First-principles data

PBEsol predicts that ordered Cd0.25Zn0.75S (space group #6) has a volume of 21 Å³ per atom.

PBEsol gives Ba2LaO6Ta (space group #25) a volume of 18 Å³ per atom.

PBE gives CaO4RuSr (space group #107) a volume of 13 Å³ per atom.

PBEsol predicts that CdLi2Pb2Sn (space group #160) has a density of states within about 0.2 eV of the Fermi level of 0.332 states/eV per atom.

PBE+U predicts that NiO6Rb2Sn2 (space group #20) has a net magnetic moment of 0.2 μB per atom.

PBE predicts that a sheet of In4Se3S (+4% biaxial strain in its plane) has a calculated band gap of 0.8 eV.

vdW-DF-C09 gives BaOSeSr (space group #123) (under 6 GPa) a volume of 24 Å³ per atom.

PET-OMat-S (machine-learned potential) gives a sheet of MoTe2 (+3.6% biaxial strain in its plane) an energy relative to the unstrained cell of 28.59 meV/atom and a mean in-plane stress, positive in tension of 3.233 N/m.

PBEsol predicts that Pt2ScTi (space group #38) has a density of states within about 0.2 eV of the Fermi level of 0.774 states/eV per atom and a mean Fermi velocity of 3.191 10⁵ m/s.

PBE predicts that ordered Hf0.4Zr0.6N (space group #166) ((0001) plane strained biaxially by +3%) has a lattice constant a of 3.330 Å, a lattice constant c of 38.67 Å, a density of 9.400 g/cm³, a mean distance to the nearest neighbour of 2.301 Å, a shortest distance from Zr to its first shell of neighbours of 2.318 Å and a longest distance from Zr to its first shell of neighbours of 2.347 Å.

LDA predicts that CuGaO2 (space group #160) ((10-10) plane strained biaxially by -1.2%) has a density of states within about 0.2 eV of the Fermi level of 0.272 states/eV per atom, a mean Fermi velocity of 1.756 10⁵ m/s, an energy relative to the unstrained cell of -0.657 meV/atom and a mean in-plane stress, positive in tension of 0.202 GPa.

HSE06@PBE predicts that ordered Sn0.5Ge0.5Se0.75Te0.25 (space group #6) (+0.8% [010] uniaxial strain) has a calculated smallest direct gap of 0.911 eV.

MACE-MPA-0 (machine-learned potential) gives Li2O5Sn2 (space group #37) (+1.5% [010] uniaxial strain) a volume of 16 Å³ per atom.

PBE gives As2OSi2 (space group #36) (remark: without LO-TO splitting) a highest zone-center phonon frequency of 836 cm⁻¹.

GFN1-xTB (tight binding) gives ordered In0.4Ga0.4Al0.2As (space group #160) (biaxially strained by +3% in the (0001) plane, cell otherwise fixed) an energy relative to the unstrained cell of 16.40 meV/atom and a mean in-plane stress, positive in tension of 3.340 GPa.

revPBE gives HSeY (space group #187) ((0001) plane strained biaxially by +1.5%) a hole mass (harmonic mean over directions) of 0.223 m_e, an energy relative to the unstrained cell of 3.961 meV/atom and a mean in-plane stress, positive in tension of 2.772 GPa.

r2SCAN predicts that Hf2O9Pb3Sn (space group #123) has a volume of 14 Å³ per atom.

HSE06 gives BaFe2O6Zr (space group #146) a calculated smallest direct gap of 3.533 eV and a largest spin moment on one atom of 4.117 μB.

SevenNet-0 (machine-learned potential) gives ordered ZnS0.5Se0.5 (space group #8) a formation energy of -0.8 eV per atom.

SevenNet-0 (machine-learned potential) predicts that monoclinic WO3 (space group P21/c) (+0.8% uniaxial strain along [001]) has a volume of 14 Å³ per atom. When unstrained WO3 (P21/c) is measured, the volume is 13.22 Å³/atom (diffraction).

MACE-MPA-0 (machine-learned potential) predicts that HgPt2Te3 (space group #164) ((0001) plane strained biaxially by -2%) has a volume of 26 Å³ per atom.

PBE gives ClCu3S3Te (space group #160) ((0001) plane strained biaxially by +0.8%) a lowest optical phonon at the zone centre (negative if imaginary) of 59.95 cm⁻¹.

PBEsol gives Fe6NiPd (space group #123) ((001) plane strained biaxially by -3%) a largest spin moment on one atom of 2.680 μB, an energy relative to the unstrained cell of 2.634 meV/atom and a mean in-plane stress, positive in tension of -0.702 GPa.

PBEsol predicts that Ca2MnNiO6 (space group #123) has a formation energy of -2.0 eV per atom.

LDA gives ordered Ga0.25Al0.75P0.75As0.25 (space group #160) (+2% [0001] uniaxial strain) a hole mass (harmonic mean over directions) of 0.285 m_e.

PBEsol predicts that Li2Ca4ZnCd (space group R-3m) (-1.5% biaxial strain in the (0001) plane) has a strain normal to the (0001) plane of 0.983 %.

LDA predicts that WMo3N4 (space group P3m1) (P3m1 order with 12% unlike pairs) has a formation energy of -0.8 eV per atom.

revPBE predicts that CoHfSi (space group #216) has a net magnetic moment of 0.3 μB per atom.

r2SCAN gives C4GePb5 (space group #44) a volume of 21 Å³ per atom.

PBE gives a two-dimensional (2D) nanosheet of SSbScSeTe a calculated band gap of 1.4 eV.

GFN1-xTB (tight binding) predicts that AsIn6P5 (space group #156) (remark: without LO-TO splitting) has a highest zone-center phonon frequency of 350 cm⁻¹.

PBE predicts that CdNSbZr (space group #156) (remark: doubtful) has a density of states within about 0.2 eV of the Fermi level of 0.072 states/eV per atom.